With OFR2, we obtain for HfFeGe (I4/mmm, no. 139) an electronic DOS in a window of about ±0.2 eV centered on the Fermi energy of 0.490 states/eV per atom, a spin polarization P close to the Fermi level of 8.79 % and a largest single-site spin moment (m_max) of 1.795 Bohr magnetons. With LDA, we obtain for rutile VO2 (100) (9.1 Å thick layer) a calculated band gap of 0.00 eV. Experimentally, bulk VO2 (monoclinic M1, P21/c) has a band gap of 0.7 eV (approximate, insulating phase below 68 C). With MACE-MPA-0 (machine-learned potential), we obtain for CoPt2Pd (P4/mmm, no. 123) a bulk modulus B_0 of 227 GPa. Calculations on Mo4N3 (Imm2, no. 44) with PBEsol+DMFT yield a largest lasting magnetic moment of any d shell in the paramagnetic regime of 0.077 Bohr magnetons and a largest instantaneous d-electron local moment of 1.713 Bohr magnetons. Calculations on the (100) surface of NdRhSi3 (I4mm) (4.2 Å film) with PBEsol+SOC yield an electronic DOS in a window of about ±0.2 eV centered on the Fermi energy of 1.189 states/eV per atom, a largest single-site spin moment (m_max) of 3.063 Bohr magnetons and a largest orbital moment magnitude on any atom of 2.162 Bohr magnetons. With r²SCAN, we obtain for F substituting for O (next to 2 Al and 1 As) in AlAsO4 (Cmmm) (1 in 32) an energy of substitution of 0.53 eV. Calculations on Na substituting for Nb in NbW2 (Fd-3m) (1 in 8) with PBEsol yield an energy of substitution of 2.71 eV. Calculations on gallium substituting for silicon (site 4 of 4) in WSi4C5 (R3m, no. 160) (1 of 16 replaced) with r²SCAN (remark: doubtful: the cells may differ in a second way, such as a distortion that only some of them made, so their differences needn't come from the stated change) yield an energy of substitution of 1.63 eV. With SCAN+rVV10, we obtain for HgS (Pmmn) (remark: doubtful: it includes the strain energy of another functional's geometry) a heat of formation of -0.11 eV atom⁻¹. Experiment gives HgS (phase not stated) a formation enthalpy of -58.2 kJ/mol (298 K). With PBEsol, we obtain for the neutral yttrium vacancy (site 1 of 2) in Y8Si5As (I-4, no. 82) (simulation box of 28 atoms) an electronic DOS in a window of about ±0.4 eV centered on the Fermi energy of 0.454 states/eV per atom. Calculations on Sc3CuAg2Se6 (P-31m, no. 162) with r²SCAN yield a heat of formation of -1.25 eV atom⁻¹. Calculations on Ta substituting for Cu in LaCuO3 (R-3c) (1 in 8) with r²SCAN yield a lattice parameter a of 5.546 Å, a cell parameter along the c axis of 13.32 Å, an avg. dopant–NN distance (6 neighbors) of 1.962 Å and a change in cell volume per atom of 3.378 %. With GW (G0W0 from r²SCAN), we obtain for TlCl (Fm-3m) a calculated min. direct gap of 3.949 eV. In experiments on TlCl (CsCl structure, Pm-3m), the smallest direct gap is 3.41 eV (4.2 K, X6+ to X6-). With HSE12, we obtain for Ca4Ir4Ga2SiGe (I4mm, no. 107) a calculated band gap of 0.00 eV. With PET-OMAD-S (machine-learned potential), we obtain for aluminum substituting for indium (site 1 of 3) in Pt3In2 (P63/mmc, no. 194) (1 of 16 replaced) an energy of substitution of -0.80 eV. With HSE06, we obtain for gallium substituting for indium in Ag3In (I4/mmm, no. 139) (20% Ga-doped) (remark: doubtful: the k-mesh, or the interpolation on it, may be too coarse) an electronic DOS in a window of about ±0.4 eV centered on the Fermi energy of 0.246 states/eV per atom. With SOGGA, we obtain for Au3Ag3Al2 (P-62m, no. 189) an electronic DOS in a window of about ±0.4 eV centered on the Fermi energy of 0.219 states/eV per atom. With HSE06, we obtain for a (001) film of La2Rh2Zn (about 12 Å thick (on the ordered crystal's own axes), with Pt for the outermost Rh) a work function Φ of 3.60 eV. Calculations on Au6Ag2In (010) (C2/m, no. 12) (8.3 Å thick layer) with HSE06 yield a calculated band gap of 0.00 eV. With TPSSh, we obtain for gold substituting for magnesium in Mg2GaSbN4 (Pmn21, no. 31) (1 of 8 replaced) a calculated E_LUMO − E_HOMO of 0.885 eV, a net spin magnetic moment per cell of 1 Bohr magnetons and a largest single-site spin moment (m_max) of 0.319 Bohr magnetons. Calculations on V substituting for Cd in wurtzite CdTe (P63mc) (1 in 18) with HSE06 (remark: doubtful) yield a calculated max. energy gap near E_F of 1.044 eV and a calculated E_LUMO − E_HOMO of 1.044 eV. In the lab, CdTe (P63mc) shows a band gap of 1.47 eV (film, UV-Vis absorption). With r²SCAN+SOC, we obtain for Ga substituting for Sn in SrMgAlSn2 (I-4m2) (1 in 10) an electronic DOS in a window of about ±0.4 eV centered on the Fermi energy of 0.367 states/eV per atom. With HSE12, we obtain for Cu2SiS3 (Fdd2, no. 43) a calculated max. energy gap near E_F of 2.636 eV and a calculated E_LUMO − E_HOMO of 2.636 eV. As measured, Cu2SiS3 (Cc) has a band gap of 2.56 eV (powder). With r²SCAN+rVV10, we obtain for Y3NiIn2Ga3 (10-10) (P-62m, no. 189) (6.1 Å thick layer) an electronic DOS in a window of about ±0.2 eV centered on the Fermi energy of 0.781 states/eV per atom. With HSE12s, we obtain for the (010) surface of In2Al2AsSb3 (P1) (8.8 Å film) an E_vac − E_VBM of 5.18 eV. Calculations on V4WRu (100) (Cmmm, no. 65) (4.2 Å thick layer) with optB88-vdW yield a work function Φ of 4.77 eV. With HSEsol, we obtain for the (11-20) surface of RuNi (P3m1) (3.9 Å film) a calculated band gap of 0.00 eV. With MS0, we obtain for the neutral palladium vacancy in ZrPd2 (I4/mmm, no. 139) (simulation box of 27 atoms) an electronic DOS in a window of about ±0.4 eV centered on the Fermi energy of 0.542 states/eV per atom. With PET-MAD-S 1.6+D3(BJ) (machine-learned potential), we obtain for Po2Bi2Se (C2/m, no. 12) an average volume per atom of 33.4 Å3/atom. With r²SCAN, we obtain for K2Ni4Te3Se (Amm2, no. 38) an electronic DOS in a window of about ±0.4 eV centered on the Fermi energy of 0.851 states/eV per atom. Calculations on TiNiPdSiGe (Imm2, no. 44) with PET-OMat-S (machine-learned potential) yield an average volume per atom of 14.8 Å3/atom. Calculations on sulfur substituting for nitrogen in Ga6NP2As3 (Pm, no. 6) (1 of 4 replaced) with r²SCAN+rVV10 yield an energy of substitution of -1.82 eV.